{"formula": "Hf5O2", "sg": "C2/c", "xc": "phonons alone in PBEsol, at 300 K", "mean free path of electrons at 300 K [nm]": 6.3}
{"formula": "rock-salt GaTe", "sg": "Fm-3m", "xc": "r²SCAN+rVV10", "energy of formation [eV/atom]": -0.2, "experimental value": "GaTe (C2/m): formation enthalpy = -0.40421 eV/atom (298 K, calorimetry)"}
{"formula": "Mg2Pd6P(121) surface", "sg": "Immm", "xc": "DFT (r2SCAN)", "work function [eV]": 4.4}
{"formula": "Tl2CeCu2S4", "sg": "C2/m", "case": "wavelength: 850, thickness: 1500, diameter: 30, bias: 3, gap: HSE06, bands: hse06", "xc": "HSE06, with r²SCAN's spin-orbit correction", "calculated band gap in the photodiode [eV]": 1.30}
{"formula": "Cd3Se2S", "sg": "Cmc21", "xc": "DFT (r2SCAN)", "net moment [μB/atom]": 0.0}
{"formula": "CsK2SnTe3", "sg": "P21/c", "xc": "r²SCAN+rVV10", "net moment [μB/atom]": 0.0}
{"formula": "Ag2CdSiTe4", "sg": "I-42m", "xc": "DFT (r2SCAN)", "electron-phonon coupling λ with 0.05 holes per atom in r2SCAN": 0.303, "logarithmic mean energy of the phonons that couple with 0.05 holes per atom in r2SCAN [meV]": 7.1, "superconducting temperature by anisotropic theory with 0.05 holes per atom in r2SCAN [K]": 0.0, "superconducting temperature with 0.05 holes per atom in r2SCAN [K]": 0.0}
{"formula": "kesterite Ag2ZnSiSe4", "case": "gap: own, wavelength: 589, thickness: 500", "xc": "r²SCAN with independent particles and r²SCANh's gap, at long wavelengths", "long-wave refractive index by independent particles": 2.569, "long-wave birefringence by independent particles": 0.055}
{"formula": "ZnAu2SnS4", "sg": "I-42m", "xc": "DFT (r2SCAN)", "density [g/cm³]": 6.49, "energy above competing phases [meV/atom]": 174, "cohesive energy [eV/atom]": 3.22, "states at Fermi level [per eV per atom]": 0.01}
{"formula": "CdIn5O8", "sg": "F-43m", "xc": "DFT (PBEsol)", "phonon-limited resistivity at 300 K along the best direction [μΩ cm]": 33.54, "ratio of the highest to the lowest resistivity by direction": 1.00, "phonon-limited resistivity at 77 K by Ziman's formula [μΩ cm]": 1.82, "rise of the phonon-limited resistivity with temperature at 300 K [% per K]": 0.456, "Drude lifetime of the electrons at 300 K [fs]": 17.8, "plasma energy in PBEsol [eV]": 2.87}
{"formula": "BaSrLaBiO6", "sg": "P-1", "xc": "DFT (r2SCAN)", "shear modulus [GPa]": 51, "Young's modulus [GPa]": 133}
{"formula": "3C-AlN", "xc": "r²SCAN+rVV10", "volume [Å³/atom]": 10, "experimental value": "AlN (P63mc): volume = 10.43 Å³/atom (diffraction)"}
{"formula": "TaNbCo", "sg": "Fmmm", "xc": "Eliashberg theory (on r²SCAN's linear response, with PBEsol's spin-orbit correction)", "product of λ and the phonons' mean square energy in r2SCAN, with any correction for spin-orbit coupling [meV²]": 221, "logarithmic mean energy of the phonons that couple in r2SCAN, with any correction for spin-orbit coupling [meV]": 16.6}
{"formula": "LuTa3O9", "sg": "P21/m", "xc": "r²SCAN with the gap of HSE06, with independent particles", "highest principal long-wave refractive index": 2.17, "energy of the single oscillator that stands for its dispersion [eV]": 8.4}
{"formula": "Li6WO6", "sg": "R-3", "case": "spin-paired calculation", "xc": "DFT (r2SCAN)", "energy of formation [eV/atom]": -2.3}
{"formula": "HfV2O6", "sg": "Pbcn", "case": "temperature: 300", "xc": "Boltzmann equation in the hybrid HSE06", "remark": "without scattering by spins", "mean lattice thermal conductivity in HSE06 at 300 K [W/(m K)]": 3.14, "lattice thermal conductivity in its worst direction at 300 K by the Boltzmann equation in HSE06 [W/(m K)]": 2.84, "ratio of the best direction's lattice thermal conductivity to the worst's at 300 K by the Boltzmann equation in HSE06": 1.26}